First-principles data

PdCo₃Si₈ in Pmmm, orthorhombic / DFT-PBEsol / formation energy: -0.5 eV/atom
rutile HfO₂ in P4₂/mnm, tetragonal / DFT-PBE / formation energy: -3.5 eV/atom [observed: HfO2 (P21/c): formation enthalpy = -1145 kJ/mol (298 K, Barin thermochemical tables)]
InBNP in P3m1, trigonal / SCAN / formation energy: -0.2 eV/atom
Y₂InGaN₄ in P4/mmm, tetragonal / DFT (LDA) (remark: doubtful: it includes the strain energy of another functional's geometry) / formation energy: -1.0 eV/atom